First-principles data

compound; symmetry; case; observed; functional; remark; result
Zn2Sn2SSeTe2; R3m; -; -; DFT-PBEsol; -; density of states within about 0.2 eV of the Fermi level 0.124 states/eV per atom
Fe5GaAl4; P4/mmm; -; -; SevenNet-l3i5 (machine-learned potential); -; bulk modulus 181 GPa
BaCa2Zn2CdIn; R3m; -; -; DFT-r2SCAN; -; "lattice constant a 4.788 Å; lattice constant c 31.68 Å; density 4.558 g/cm³; mean distance to the nearest neighbour 3.017 Å"
HfTi5C4; P3m1; -; -; HSE12s; -; density of states within about 0.2 eV of the Fermi level 0.225 states/eV per atom
LiTiRhSn; F-43m; on the lattice of LiZrRhSn; -; DFT-PBEsol; -; electron effective mass 0.95 electron masses
YbPt5; Cm; -; -; DFT-HSE06; -; calculated band gap 0.00 eV
C24H20Si; P-421c; +0.5% biaxial strain in the (110) plane; unstrained C24H20Si (P-421c): volume = 10.29 Å³/atom (293 K, diffraction); r2SCAN+D3(BJ)-ATM; -; volume 9.6 Å³ per atom
WInO4; P-3m1; -3% biaxial strain in the (10-10) plane; -; optB88-vdW; -; calculated band gap 3.65 eV
2H-CuAlO2; -; +0.5% biaxial strain in the (10-10) plane; unstrained CuAlO2 (P63/mmc): volume = 9.99 Å³/atom (diffraction); AM05; -; volume 10.0 Å³ per atom
Pb4Cu4TeSSe4; P-1; -; -; MACE-MPA-0 (machine-learned potential); without LO-TO splitting; highest zone-center phonon 180 cm⁻¹
Au2Ag2Ga; C2/c; -; -; DFT-r2SCAN; -; "lattice constant a 10.16 Å; lattice constant b 5.191 Å; lattice constant c 7.076 Å; density 13.11 g/cm³; mean distance to the nearest neighbour 2.733 Å; β of the conventional cell 112.6 °"
NiCrF5; C2/c; -; -; HSEsol; -; calculated band gap 4.61 eV
ZrW2NbC4; C2/m; +0.8% biaxial strain in the (001) plane; -; PET-OMat-S (machine-learned potential); -; "energy relative to the unstrained cell 2.515 meV/atom; mean in-plane stress, positive in tension 4.542 GPa"
Lu3Bi3Al2N; Fmm2; -; -; DFT-PBEsol; -; lowest optical phonon at the zone centre (negative if imaginary) -91.37 cm⁻¹
MgGa2Te4; Ama2; -; -; DFT-r2SCAN; -; volume 32.7 Å³ per atom
Cs2CrBr6; Fm-3m; +2% uniaxial strain along [110]; -; optB88-vdW; -; volume 31.7 Å³ per atom
CePdAs2; P4/nmm; -; -; DFT-r2SCAN; -; density of states within about 0.2 eV of the Fermi level 0.831 states/eV per atom
TlPbIBr2; Cmc21; -; -; DFT-PBEsol; -; formation energy -0.93 eV per atom
stannite-type Cu2ZnSnS4; -; +1.5% uniaxial strain along [110]; -; DFT-HSE06; -; calculated band gap 1.27 eV
GaAl4N2P3; R3m; +0.8% biaxial strain in the (10-10) plane; -; BEEF-vdW; -; "energy relative to the unstrained cell 1.238 meV/atom; mean in-plane stress, positive in tension 1.538 GPa"
Fe5PdNi6; Immm; -; -; EAM (force field); -; volume 11.6 Å³ per atom
Y2ZrC3; P-3m1; on the lattice of Y2ZrN3; -; DFT-HSE06; -; calculated band gap 0.00 eV
Ag2NiGeSe4; I-4; spins ferromagnetic; -; OFR2; -; "density of states within about 0.4 eV of the Fermi level 0.562 states/eV per atom; spin polarisation near the Fermi level -24.79 %; largest spin moment on one atom 0.787 μB"
Sr2AsF; R-3m; -; -; HISS; -; calculated band gap 2.08 eV
Hg2SnSiP4; I-4; on the lattice of Hg2GeSiP4; -; DFT-r2SCAN; -; "mean distance to the nearest neighbour 2.320 Å; mean distance from the Sn site to its 4 nearest neighbours 2.469 Å"
BaAg2As2; I4/mmm; +0.8% uniaxial strain along [001]; -; DFT-PBEsol; -; "density of states within about 0.2 eV of the Fermi level 0.403 states/eV per atom; energy relative to the unstrained cell 0.175 meV/atom; uniaxial stress, positive in tension 0.361 GPa"
RbBeP; P63/mmc; -; -; DFT-PBEsol; -; formation energy -0.38 eV per atom
NpF3; P63/m; -; -; DFT-HSE06; -; largest spin moment on one atom 3.522 μB
K2SnCl4I2; I4/mmm; -; -; DFT-r2SCAN; -; "onset of strong absorption (10 per μm) 5.488 eV; reflectance at 589 nm 11.18 %; refractive index at 589 nm 2.004; extinction coefficient at 589 nm 0.020; refractive index at 193 nm 2.374; extinction coefficient at 193 nm 1.098"
orthorhombic Ti3Sn; -; -3% biaxial strain in the (001) plane; -; vdW-DF-cx; -; volume 16.9 Å³ per atom
Sc3CoRh2Pt6; C2/m; -2.4% biaxial strain in the (001) plane; -; PET-OMat-S (machine-learned potential); -; volume 15.0 Å³ per atom
Ag3Cu3P2S8; P1; -; -; DFT-HSE06; -; formation energy -0.34 eV per atom